Compound	Symmetry	System	Theory	Remark	Theoretical minimum direct energy gap [eV]	experiment
Zn6S3SeTe2	P3m1	-0.8% biaxial strain in the (0001) plane	PBE	-	0.581	-
cristobalite-like germanium(IV) selenide	I-42d	-1.6% uniaxial strain along [100]	HSE06	-	2.457	unstrained GeSe2 (P21/c): band gap = 2.5 eV (crystalline)
zincite (zinc(II) oxide)	-	-	GW (G0W0@PBE)	-	2.015	band gap = 3.2 eV (bulk)
t-hafnium dioxide	-	-0.5% biaxial strain in the (001) plane	HSE06@PBE	-	6.589	unstrained HfO2 (monoclinic, P21/c): smallest direct gap = 5.61 eV (powder, 300 K, diffuse reflectance)
ZnSnO2	C2/m	-	B3LYP	-	2.397	-
MoTiWS6	-	ultrathin sheet, -1% uniaxial strain in its plane, at right angles to a shortest lattice vector	PW91	-	0.354	-
MoWTe4	-	ultrathin sheet	HSE06@PBE	-	1.537	-
SnGe3S2Se2	Pm	+2.4% biaxial strain in the (001) plane, other dimensions held	r²SCAN	-	1.342	-
YbMg2SbBi	P3m1	-2.25% uniaxial strain along [0001], other dimensions held	HSE06	4f levels left out	1.415	-
wurtzite AlN	P63mc	-0.8% biaxial strain in the (10-10) plane	GW (G0W0@PBE)	-	6.189	unstrained AlN (2H, P63mc): band gap = 6.2 eV (direct)
Au2LiKS2	Amm2	-	GW (G0W0@PBE)	-	3.118	-
ilmenite LN	-	-2.4% biaxial strain in the (0001) plane	r2SCAN+D3(BJ)	-	4.416	unstrained LiNbO3 (R3c): smallest direct gap = 4.0 eV (single crystal, 298 K, direct transition)
hexagonal cadmium(II) sulfide	-	-	HSE06@PBE	-	1.974	band gap = 2.53 eV (298 K)
Zr3HfO8	I-42m	-	HSE06@PBE	-	6.230	-
CdSnO2	P4mm	on the lattice of SnZnO2	PBE+D3(BJ)	-	0.968	-
Cs3BiSbBr9	P3m1	-	PBEsol	-	2.046	-
GeSiO4	P63	-2% biaxial strain in the (0001) plane	HSE06@PBE	-	6.251	-
YScAl2N4	Pmm2	-	PBEsol0	-	2.677	-
BAlP2	P3m1	-	MS2	-	1.884	-
WSnO5	Pm	+3.6% uniaxial strain along [001], other dimensions held	PBEsol	-	0.977	-
Mo2SSe3	P-6m2	-1.5% biaxial strain in the (0001) plane	GFN1-xTB (tight binding)	doubtful: it relaxed to a cell whose proportions differ from the given one's by over 8%	0.562	-
vacancy-ordered double perovskite Cs2SnCl6	Fm-3m	+2% biaxial strain in the (001) plane	GW (G0W0@PBE)	-	5.275	unstrained Cs2SnCl6 (vacancy-ordered double perovskite, Fm-3m): band gap = 3.9 eV
Li6O2ClBr	P4/mmm	+2% biaxial strain in the (001) plane, other dimensions held	LDA	-	4.412	-
rock salt strontium monotelluride	Fm-3m	-	PBE	-	2.462	smallest direct gap = 3.6 eV (optical spectroscopy)